DFT results

## AgCu6 [C2/m]
r2SCAN results
heat of formation: 0.06 eV/atom

## Pb5Sb [R32, no. 155], neutral Pb_{Sb}, 24-atom cell
optB88-vdW results
DOS within ~0.4 eV of E_F: 0.535 states/eV per atom

## InGaNSb [P3m1, no. 156]
PBEsol results
DOS within ~0.2 eV of E_F: 0.215 states/eV per atom

## MnP-type NiSi [Pnma]
PBE results
volume: 12.3 Å³ per atom
experiment: volume 12.15 Å³/atom (diffraction)

## germanium(IV) sulfide [Fdd2, no. 43]
MACE-MPA-0 (machine-learned potential) results
volume: 29.5 Å³ per atom
experiment: volume 24.82 Å³/atom (diffraction)

## HfZrSi2 [Pmc21]
BLYP results
calculated electronic band gap: 0.00 eV

## perovskite barium tin oxide
PBE results
calculated max. energy gap near E_F: 0.423 eV
calculated ε(lowest unoccupied) − ε(highest occupied): 0.423 eV
experiment: band gap 3.1 eV (perovskite)

## H2CdO2 [P-3m1], sheet, 2 layers
HSE06@PBE results
electron affinity χ: 2.08 eV

## (11-20)-oriented HfTaN2 surface [P-6m2, no. 187], 9.1 Å film
vdW-DF2 results
work function φ: 3.89 eV

## α-cristobalite germania
r2SCAN results
volume: 14.7 Å³ per atom
experiment: GeO2 (P42/mnm): volume 9.21 Å³/atom (diffraction)

## Ga3Al2AsSb4 [Imm2], (100) surface, 8.6 Å film
PBE results
ionization potential (IP): 4.68 eV

## (11-20)-oriented CdZnTe2 surface [R3m, no. 160], 6.8 Å film
PBE results
electron affinity χ: 3.72 eV

## Sc3Zr3FeTe2 [Amm2]
r2SCAN results
remark: doubtful: it includes the strain energy of another functional's geometry
heat of formation: -0.59 eV/atom

## (10-10)-oriented Sc2InN3 surface [P-3m1, no. 164], 14.0 Å film
rev-vdW-DF2 results
electron affinity χ: 3.76 eV

## (100)-oriented Cd2Hg3Se2Te3 surface [Imm2, no. 44], 4.5 Å film
PBEsol results
electron affinity χ: 3.79 eV

## (110)-oriented ZrTi2N3 surface [I4/mmm, no. 139], 8.7 Å film
PBE results
calculated electronic band gap: 0.00 eV